At the DFT-r2SCAN level, SrCaPb [Pnma] (remark: no self-trapped carrier was found) shows a stabilisation energy of the self-trapped hole relative to the delocalised hole of 0.00 eV.
At the BEEF-vdW, on RPBE's structures level, the (10-11) surface of AlB2-type yttrium diboride [P6/mmm] shows a ΔE_ads of O* (DFT, BEEF-vdW) of -2.78 eV.
According to DFT-r2SCAN, Nb5B6 [Cmmm] has a crystallographic density Dx of 7.40 g/cm³, an E_coh of 7.14 eV/atom and a DOS at EF of 0.266 per eV per atom.
At the DFT-r2SCAN level, Zr3IrS [Cmcm] shows a magnetization M of 0.00 μB/atom.
At the HSE06+D3 level, pirquitasite (silver zinc tin sulfide) [I-4] shows a formation energy from the elements of -0.48 eV/atom.
According to DFT-r2SCAN, MgZn2N2 [P-3m1] has a V/N of 10.8 Å³ per atom.
According to DFT-r2SCAN, Sc2CdN [P63/mmc] has a crystallographic density Dx of 5.28 g/cm³, an E_coh of 4.64 eV/atom and a DOS at EF of 0.858 per eV per atom.
According to DFT-r2SCAN, BaSn3O4 [R-3m] has a G of 8 GPa and a Young's modulus of 22 GPa.
According to RPBE, the (100) surface of Hf2Ti3Ga4 [Cmcm] (slab: large) has a DFT-RPBE adsorption energy E_ads of H of -1.099 eV.
According to r2SCAN, averaged at 300 K, over all directions, MgZn4O5 [P3m1] has an avg. mh* of 2.18 m_e.
According to DFT-r2SCAN, Bi2Pt2O7 [Fd-3m] has a V/N of 12.9 Å³ per atom. Measurements on it find a volume of 12.68 Å³/atom (diffraction).
At the DFT-r2SCAN level, PmAg4Cd [F-43m] shows an incompressibility of 88 GPa.